Computed values

Q: What does DFT-LDA give for ordered SnS0.8Se0.2 (space group R-3m) (fixed Pb5S4Se cell)?
A: The calculated E_gap is 0.00 eV.
Experiment gives SnS0.8Se0.2 (alloy, orthorhombic, Pnma) a smallest direct gap of 1.2 eV (film, UV-Vis transmission).

Q: What does HSE06 hybrid DFT give for Co1 Cu10 Pt1 (space group C2/m) (external pressure of 1.5 GPa)?
A: The calculated E_gap is 0.00 eV.

Task: estimate the mTASK result for Ca3 S1 Se2 (space group P-3m1).
Answer: calculated E_gap 3.93 eV

Q: What does r2SCAN+D3(BJ)-ATM+SOC give for CaAuAs (space group P-6m2) (+4.5% uniaxial strain along [1-100])?
A: The calculated E_gap is 0.00 eV.

Task: estimate the optB88-vdW result for Y2GeO5 (space group Cmc21) (on the lattice of Bi2GeO5).
Answer: calculated E_gap 2.81 eV

Task: estimate the HSE06 hybrid DFT result for Rb2TlI3 (space group Immm) (+1.5% biaxial strain in the (001) plane).
Answer: calculated E_gap 4.19 eV

Task: estimate the HSE06@PBE result for tetragonal BaO2 (space group I4/mmm).
Answer: calculated E_gap 3.89 eV

Task: estimate the HSE06 hybrid DFT result for Mg2 Zn1 (space group I4/mcm).
Answer: calculated E_gap 0.00 eV